Na2H2SbBr [Pm], constrained to the Na2H2SbCl lattice by DFT-PBE -> average nearest-neighbor distance 2.271 Å, average of the 5 shortest interatomic distances from the Br site 2.965 Å
TlCl (thallium chloride) [Cmcm] by SCAN -> theoretical lowest direct bandgap 2.820 eV [experiment: TlCl (CsCl structure, Pm-3m): smallest direct gap 3.41 eV (4.2 K, X6+ to X6-)]
PtAuAg2Zn4 [Pmmm], constrained to the PtAuCu2Zn4 lattice by RPBE -> density of states within about 0.2 eV of the Fermi energy 0.280 states/eV per atom
MgZn2O3 [Cmc21] by rigid-ion Morse (force field) -> atomic volume 11.8 Å³ per atom
Sn2WMoSe8 [Imm2] by r2SCAN+rVV10 -> atomic volume 23.2 Å³ per atom
Mo (molybdenum), P = 5 GPa by MEAM (force field) -> atomic volume 15.3 Å³ per atom [experiment: Mo (Im-3m) at ambient pressure: volume 15.59 Å³/atom (diffraction)]
CuAu-ordered Ga0.5Al0.5N, -1.5% uniaxial strain parallel to [001] by DFT-PBE -> static k value 9.6
cotunnite (PbCl2) [Pnma], +2.4% biaxial strain in the (010) plane by DFT-PBE -> directionally averaged hole effective mass (harmonic mean) 3.205 m0, strain energy 2.355 meV atom⁻¹, direction-averaged in-plane stress σ_ip (positive for tension) 0.526 GPa
TiRhCoAl [P4mm] by DFT (LDA) (remark: doubtful: it includes the strain energy of another functional's geometry) -> ΔE_f -0.75 eV atom⁻¹
ordered HfS0.5Se1.5 [P-3m1], P-3m1-type order, 12% pairs of dissimilar atoms by PBE+D3(BJ) -> energy relative to the ordered P3m1 structure 2.510 meV atom⁻¹
AgCo [P-6m2], constrained to the RhCo lattice by DFT-PBEsol -> average nearest-neighbor distance 2.560 Å, average of the 12 shortest interatomic distances from the Ag site 2.590 Å
Ba3ZrTi2O9 [P4mm] by PBEsol+U (remark: doubtful) -> directionally averaged hole effective mass (harmonic mean) 1.186 m0
RuNiSi4 [P4/mmm] by PET-OMat-S (machine-learned potential) -> bulk elastic modulus 152 GPa
KBiTe2 [R-3m] by DFT-PBE (remark: without LO-TO splitting) -> highest-frequency Γ mode without LO–TO splitting 124 1/cm
VO2 (vanadium dioxide) [I41/amd] by DFT-PBE -> total magnetic moment per atom 0.33 μB per atom
Nb2WMoSe8 [Pmm2] by DFT (LDA) (remark: doubtful) -> density of states within about 0.4 eV of the Fermi energy 0.491 states/eV per atom
AlNbO4 [Cmmm], +2% biaxial strain in the (001) plane, other dimensions held by DFT-PBE -> theoretical lowest direct bandgap 1.425 eV
Mn2IrCoGe2 [P-6m2] by DFT-PBEsol -> density of states within about 0.2 eV of the Fermi energy 0.714 states/eV per atom, DOS spin polarization near E_F -3.92 %, largest on-site spin moment 2.637 Bohr magnetons
Li6In5Al [P3m1] by SevenNet-0 (machine-learned potential) -> ΔE_f -0.25 eV atom⁻¹
InGaTe2, sheet by HSEsol -> theoretical lowest direct bandgap 2.038 eV
Na2LiF3 [P-3m1], +2% biaxial strain in the (0001) plane by PET-OMAD-S (machine-learned potential) (remark: without LO-TO splitting) -> highest-frequency Γ mode without LO–TO splitting 466 1/cm
YSc2N3 [Immm] by MACE-MPA-0 (machine-learned potential) -> atomic volume 12.7 Å³ per atom
TiWO5 [Pmn21] by DFT-PBEsol -> atomic volume 13.1 Å³ per atom
HgCd2SeTe2 [I-4m2] by DFT-PBE -> lowest ω_opt(Γ) (< 0 if imaginary) 24.00 1/cm
stumpflite (PtSb) by DFT-PBE -> density of states within about 0.2 eV of the Fermi energy 0.481 states/eV per atom
ErCoTl4 [Cmcm] by DFT-PBE -> ΔE_f 0.09 eV atom⁻¹
CdZn4SSe4 [R3m], -0.75% uniaxial strain along [0001] by DFT-PBE -> lattice constant a 4.079 Å, cell parameter along the c axis 49.90 Å, density 5.003 g/cm^3, average nearest-neighbor distance 2.459 Å, minimum distance from S to its nearest neighbors 2.350 Å, longest S bond length in the first coordination shell 2.448 Å
CdCl2 [R-3m] by PET-MAD-S 1.6+D3(BJ) (machine-learned potential) -> ΔE_f -1.42 eV atom⁻¹ [experiment: formation enthalpy -392 kJ/mol (trigonal)]
SiO2 [P6222], +1% biaxial strain in the (0001) plane, other dimensions held by non-SCC DFTB (tight binding) -> strain energy 2.447 meV atom⁻¹, direction-averaged in-plane stress σ_ip (positive for tension) 2.969 GPa
Ba2PbTiO6 [Fm-3m] by DFT-PBEsol -> Hill-averaged shear modulus G_H 86.27 GPa, VRH Young's modulus 216.4 GPa, C11 265.3 GPa, C12 87.48 GPa, C44 84.55 GPa, Poisson's ratio (Voigt–Reuss–Hill average) 0.254
TaNbO5 [Pm] by MACE-MPA-0 (machine-learned potential) (remark: doubtful) -> atomic volume 14.3 Å³ per atom
CsLaSb2O7 [P4/mmm] by DFT-PBEsol (remark: doubtful: it includes the strain energy of another functional's geometry) -> ΔE_f -1.91 eV atom⁻¹